First-principles data

Measurements on NaBr (Fm-3m) find a density of 3.203 g/cm³ (rock salt, 298 K, X-ray density) and a = 5.96 Å (rock-salt (B1), 298 K). rock-salt NaBr was studied in GGA-PBEsol, where its crystal density equals 3.283 g/cm3, its average nearest-neighbor distance equals 2.963 Å, its a-axis length equals 5.927 Å and its mean distance between the sodium site and the 6 closest atoms equals 2.963 Å. Within GGA-PBEsol, TiVSi$_{2}$ in Immm, #71 is found to have a largest Ti–ligand distance in the first coordination shell of 2.801 Å. LuNbO$_{4}$ in P$\bar{4}$m2, #115 was studied in GGA-PBE, where its hole conductivity effective mass (directional harmonic mean) equals 1.541 m₀. ScGaO3 in R32 was studied in r²SCAN (remark: doubtful: it includes the strain energy of another functional's geometry), where its energy difference ΔE with respect to the R3c ordered configuration equals 16.72 meV atom⁻¹. Ti$_{2}$V$_{2}$Ru$_{3}$Co$_{5}$ in P6$_{3}$/mmc, #194 was studied in GGA-PBE, where its mean atomic volume equals 13.3 A^3/atom. Within LDA, O3-KCrS$_{2}$ (-1.2% biaxial strain in the (0001) plane) is found to have a net magnetic moment μ of 0.75 μB per atom. Hg$_{6}$TeS$_{2}$Se$_{3}$ in C2, #5 was studied in PET-OMAD-S (machine-learned potential), where its mean atomic volume equals 28.5 A^3/atom. Pt$_{3}$TeSe$_{5}$ in P3m1, #156 (+0.8% biaxial strain in the (0001) plane) was studied in r2SCAN+D3(BJ), where its a-axis length equals 3.820 Å, its unit-cell edge length c equals 15.23 Å, its crystal density equals 9.556 g/cm3, its average nearest-neighbor distance equals 2.550 Å, its d$_{min}$(Pt–first shell) equals 2.534 Å and its largest Pt–ligand distance in the first coordination shell equals 2.625 Å. In$_{5}$N$_{2}$As$_{3}$ in R3m, #160 (-0.8% uniaxial strain along [0001]) was studied in GGA-PBEsol, where its mean atomic volume equals 22.6 A^3/atom. Within GGA-PBEsol, La$_{2}$InAl$_{2}$Sb in Imm2, #44 is found to have a largest Al–ligand distance in the first coordination shell of 2.637 Å. Within LDA, SnReS$_{4}$ in P3m1, #156 (remark: doubtful: it includes the strain energy of another functional's geometry) is found to have a formation energy per atom of -0.35 eV atom⁻¹. Experimentally, unstrained NaNbO3 (Pbcm) has a volume of 11.92 Å³/atom (diffraction). T2-phase NaNbO$_{3}$ (+1% biaxial strain in the (100) plane) was studied in GGA-PBEsol, where its mean atomic volume equals 12.0 A^3/atom.